Simulation summary

Calculations on BaTiOF4 (Pbcm) with an optimally tuned hybrid with spin-orbit coupling yield a calculated energy gap of 6.3 eV.
With r2SCAN, we obtain for CaLaAlO4 (No. 107) a calculated energy gap of 3.5 eV.
Calculations on Bi2TeS2 (No. 166) with HSE06 yield a calculated energy gap of 1.7 eV.
Experiment gives CsSnCl3 (Pm-3m) a band gap of 2.83 eV (cubic perovskite, powder, 300 K, UV-visible diffuse reflectance). Calculations on cubic CsSnCl3 (No. 221) with HSE06 yield a calculated energy gap of 1.1 eV.
Calculations on Ca2AgGe2 (C2/m) with r2SCAN yield a calculated energy gap of 0.0 eV.
Calculations on NaV3O7 (C2) with HSE06 yield a calculated energy gap of 2.0 eV.
Calculations on TlBiSe2 (No. 166) with QSGW yield a calculated energy gap of 0.7 eV.
With r2SCAN, we obtain for Ti4AlSi7 (I-4m2) a calculated energy gap of 0.0 eV.
When HgGa2S4 (I-4) is measured, the band gap is 2.84 eV (defect chalcopyrite, 298 K). Calculations on defect chalcopyrite HgGa2S4 (I-4) with HSE06 yield a calculated energy gap of 2.7 eV.
With HSE06, we obtain for Ba2Sb2O7 (Imma) a calculated energy gap of 2.9 eV.
With GW (G0W0 from HSE06), we obtain for ordered ZnSe0.5S0.5 (No. 115) a calculated energy gap of 3.4 eV.
Calculations on kurnakovite (MgB3O3(OH)5·5H2O) with HSE06 yield a calculated energy gap of 7.1 eV.
Calculations on liberite (Li2BeSiO4) with HSE06 yield a calculated energy gap of 8.0 eV.
With HSE06, we obtain for Sr3MnTiO7 (No. 63) a calculated energy gap of 3.1 eV.
Experimentally, CuGaSeS (I-42d) has a band gap of 2.08 eV (experimental value quoted from Samanta). Calculations on CuGaSeS (No. 9) with HSE06 yield a calculated energy gap of 1.7 eV.
Calculations on NdSb3Te6 (No. 160) with HSE06 (remark: 4f levels left out) yield a calculated energy gap of 0.7 eV.
With G0W0 with spin-orbit coupling, we obtain for Y4In2O9 (No. 14) a calculated energy gap of 4.3 eV.
With HSE06, we obtain for K2AuBi (No. 63) a calculated energy gap of 1.4 eV.
Calculations on KMgAs (No. 129) with HSE06 yield a calculated energy gap of 1.9 eV.
With r2SCAN, we obtain for Ti3CAs (Cmcm) a calculated energy gap of 0.0 eV.
With r2SCAN+rVV10, we obtain for RbDy2Ag3Te5 (No. 63) (remark: 4f levels left out) a calculated energy gap of 1.2 eV.
Calculations on Na3BrCl2 (No. 164) with HSE06 yield a calculated energy gap of 5.5 eV.
Calculations on RbK2Ag3Sb2 (No. 166) with r2SCAN+rVV10 yield a calculated energy gap of 1.3 eV.
With HSE06, we obtain for Tl3MnO6 (No. 148) a calculated energy gap of 0.0 eV.
When MoO3 (orthorhombic alpha-MoO3, Pnma) is measured, the band gap is 3.2 eV. Calculations on beta′-MoO3 with r2SCAN+U yield a calculated energy gap of 2.0 eV.
With r2SCAN, we obtain for TiS (P-6m2) a calculated energy gap of 0.0 eV.
Calculations on Th4CSe3 (No. 65) with r2SCAN yield a calculated energy gap of 0.0 eV.
Calculations on SmRhSn (No. 189) with r2SCAN (remark: 4f levels left out) yield a calculated energy gap of 0.0 eV.
When LaAuSb2 (P4/nmm) is measured, the band gap is 0 eV (a metal, no gap). With r2SCAN, we obtain for LaAuSb2 (No. 129) a calculated energy gap of 0.0 eV.
Experimentally, CdTe0.2Se0.8 (alloy, P63mc) has a band gap of 1.56 eV (film, optical absorption). With HSE06, we obtain for ordered CdTe0.2Se0.8 (No. 82) a calculated energy gap of 1.4 eV.
Calculations on Li2SnF6 (No. 162) with HSE06 yield a calculated energy gap of 7.8 eV.
Calculations on Ag2BeSnTe4 (No. 121) with HSEsol yield a calculated energy gap of 0.3 eV.